Simulation summary

r2SCAN predicts that DyAl<sub>2</sub>Si<sub>2</sub> in P-3m1, trigonal has a formation energy of -0.4 eV per atom.
r2SCAN predicts that RbAu in Fm-3m, cubic has a formation energy of -0.2 eV per atom.
Experimentally, AuSn4 (Aea2) has a formation enthalpy of -39.5 kJ/mol (solution calorimetry). r²SCAN+rVV10 gives AuSn<sub>4</sub> in P4/mcc, tetragonal a formation energy of 0.1 eV per atom.
rev-vdW-DF2 predicts that MgZn(OH)<sub>4</sub> in P-3m1, trigonal has a formation energy of -1.5 eV per atom.
PBEsol gives SrSnGe in P3m1, trigonal a formation energy of -0.5 eV per atom.
HSE06 predicts that CsYMo<sub>2</sub>O<sub>8</sub> in P2/c, monoclinic has a formation energy of -2.5 eV per atom.
r2SCAN gives Ti3IrB4 in Pmmm a formation energy of -1.1 eV per atom.
PBEsol predicts that CsGaI<sub>4</sub> in I-4, tetragonal has a formation energy of -0.9 eV per atom.
As measured, CoAl (Pm-3m) has a formation enthalpy of -26.4 kcal/mol (CsCl type). r2SCAN gives B2 CoAl in Pm-3m a formation energy of -0.5 eV per atom.
r2SCAN gives Zr<sub>5</sub>Rh<sub>3</sub>N in P6<sub>3</sub>/mcm, hexagonal a formation energy of -1.0 eV per atom.
r2SCAN predicts that Li<sub>2</sub>Be<sub>2</sub>AsP in P4/nmm, tetragonal has a formation energy of -0.6 eV per atom.
r2SCAN predicts that Mg<sub>5</sub>Rh<sub>8</sub>As<sub>3</sub> in Pm-3m, cubic has a formation energy of -0.5 eV per atom.
r2SCAN gives SrNi<sub>2</sub>Ga<sub>5</sub> in Immm, orthorhombic a formation energy of -0.5 eV per atom.
r²SCAN+rVV10 gives Bi3O2SI3 in P4mm a formation energy of -0.8 eV per atom.
r2SCAN gives ScNb<sub>2</sub>C<sub>2</sub>P in P6<sub>3</sub>/mmc, hexagonal a formation energy of -0.9 eV per atom.
r²SCAN+rVV10 predicts that AuI2Br in I4/mcm has a formation energy of -0.1 eV per atom.
Experiment gives VO(PO4) (phase not stated) a formation enthalpy of -1658.5 kJ/mol (298 K). r²SCAN+rVV10 predicts that ε-VO(PO<sub>4</sub>) in Cc, monoclinic has a formation energy of -2.5 eV per atom.
PBEsol gives LiNi<sub>2</sub>Be in Fm-3m, cubic a formation energy of -0.2 eV per atom.
r2SCAN predicts that Pd<sub>3</sub>H<sub>4</sub> in Pm-3m, cubic has a formation energy of 0.0 eV per atom.
r²SCAN+rVV10 predicts that NaTlCO3 in C2/m has a formation energy of -1.6 eV per atom.
r2SCAN predicts that SrAg2H in P-6m2 has a formation energy of -0.2 eV per atom.
r²SCAN+rVV10 gives CsTa2O5F in I-4m2 a formation energy of -3.2 eV per atom.
r2SCAN predicts that half-Heusler ScPtSb in F-43m, cubic has a formation energy of -1.3 eV per atom.
HSE06 gives distorted infinite-layer CaFeO<sub>2</sub> a formation energy of -2.3 eV per atom.
r2SCAN gives CaRe2P2 in I4/mmm a formation energy of -0.6 eV per atom.
r2SCAN predicts that Sr(OH)Cl in P6<sub>3</sub>mc, hexagonal has a formation energy of -2.4 eV per atom.
In the lab, Tl2WO4 (phase not stated) shows a formation enthalpy of -1159 kJ/mol (298 K). HSE06 gives Tl<sub>2</sub>WO<sub>4</sub> in P-3m1, trigonal a formation energy of -1.6 eV per atom.
r2SCAN predicts that HfBe<sub>12</sub> in I4/mmm, tetragonal has a formation energy of -0.2 eV per atom.
HSE06 gives Ca3SnO in P63/mmc a formation energy of -1.6 eV per atom.
PBE predicts that ZrSBr in Pmmn has a formation energy of -1.6 eV per atom.
r²SCAN+rVV10 predicts that NaLiAs<sub>2</sub>Se<sub>4</sub> in Pc, monoclinic has a formation energy of -0.6 eV per atom.
r²SCAN+rVV10 predicts that Li<sub>2</sub>CeS<sub>3</sub> in Cmmm, orthorhombic has a formation energy of -1.8 eV per atom.